Simulation summary

Experiment gives MoTe2 (P63/mmc) a volume of 24.96 Å³/atom (diffraction). When 2H-MoTe2 is calculated with r²SCAN+rVV10, the average volume per atom is 25.7 Å³/atom.

When PbZn5S4Te2 in Cm is calculated with r2SCAN, the theoretical electronic band gap is 1.66 eV.

When SrMgAgBi in F-43m is calculated with PBEsol, the formation enthalpy is -0.34 eV atom⁻¹.

We ran MACE-MPA-0 (machine-learned potential) on BaSrAuAs in F-43m and found that its Hill-averaged shear modulus GH is 17.34 GPa, its Hill-averaged Young's modulus is 44.15 GPa, its elastic tensor component C11 is 66.79 GPa, its elastic tensor component C12 is 15.30 GPa, its elastic tensor component C44 is 13.24 GPa and its Poisson's ratio from the Hill-averaged bulk and shear moduli is 0.273.

When CrTiSi3C5 in P3m1 (+0.5% (0001) biaxial strain) is calculated with CHGNet 0.3.0 (machine-learned potential), the average volume per atom is 11.0 Å³/atom.

When TiAg2In in P4mm is calculated with r2SCAN, the ρab (phonon-limited, 300 K) is 22.24 μΩ cm, the ρc (phonon-limited, 300 K) is 21.56 μΩ cm, the total EPC strength λ is 0.328 and the electron MFP at 300 K is 6.707 nm.

We ran PBEsol on Cu4ZnAl in C2/m and found that its shortest Zn nearest-neighbour distance is 2.547 Å and its maximum first-shell bond length around zinc is 2.666 Å.

When HfSnO4 in I41/amd is calculated with WC, the average volume per atom is 13.0 Å³/atom.

We ran r2SCAN on Cd2SnGeAs4 in I-42m and found that its lattice parameter a is 5.905 Å, its c lattice constant is 12.29 Å, its ρ is 5.545 g/cm^3 and its average nearest-neighbor distance ⟨dNN⟩ is 2.531 Å.

We ran PBEsol on Na2Ca2SbBi in P4mm and found that its minimum optical phonon frequency ω_min at the Γ point (imaginary modes negative) is -31.86 1/cm.

We ran HSE06+BSE on Sr3SSe2 in P-3m1 (+1% uniaxial strain along [1-100]) and found that its refractive index at λ = 589 nm from the Bethe–Salpeter equation is 2.468.

We ran AM05 on Ta2Se5 in C2/c (remark: doubtful: it includes the strain energy of another functional's geometry) and found that its formation enthalpy is -0.50 eV atom⁻¹.

We ran GLLB-SC on ScBiSe3 in P21/m and found that its harmonic mean of the directional hole effective masses is 0.545 mₑ.

When Cu2AgAu in P2/m (lattice fixed to that of Pd2AgAu) is calculated with PBEsol (remark: without LO-TO splitting), the maximum zone-center phonon frequency (no LO-TO splitting) is 186 1/cm.

When K3NaSe4O10 in Pm (lattice fixed to that of K3NaS4O10) is calculated with HSE06, the theoretical min. direct gap is 3.165 eV.

We ran r2SCAN on MgNi3B in Pm-3m and found that its average volume per atom is 11.2 Å³/atom.

When HfZr2S4Se2 in Cm is calculated with HSE06+D3, the maximum zone-centre vibrational frequency of the computational cell is 323.2 1/cm and the E_mix (ref. Hf3S4Se2 and Zr3S4Se2, both P31m) is 0.523 meV atom⁻¹.

In experiments on unstrained Cu (Fm-3m), the band gap is 0 eV (a metal, no gap). We ran PBEsol on Cu (ε = +2% along [001], all other strain components zero) and found that its theoretical electronic band gap is 0.00 eV.

When KLa2F7 in Cmmm is calculated with r2SCAN, the average volume per atom is 20.3 Å³/atom.

When Ag2ZnSiS2TeSe in Cm is calculated with r²SCAN+SOC, the formation enthalpy is -0.43 eV atom⁻¹.

When brownmillerite Sr2In2O5 in Ima2 (-1.2% (100) biaxial strain) is calculated with PBEsol, the strain energy is 2.302 meV atom⁻¹ and the mean biaxial stress (tension positive) is -2.006 GPa.

When CoPt8 in I4/mmm (+0.75% (001) biaxial strain) is calculated with HSE06, the average volume per atom is 15.0 Å³/atom.

When ZrSnPtS6 in P3m1 is calculated with PET-OMAD-S+D3(BJ) (machine-learned potential) (remark: doubtful: it relaxed to a cell whose proportions differ from the given one's by over 8%), the minimum optical phonon frequency ω_min at the Γ point (imaginary modes negative) is 37.93 1/cm.

We ran PBEsol on WRuAl2 in Amm2 and found that its DOS within ~0.2 eV of EF is 0.723 states/eV per atom.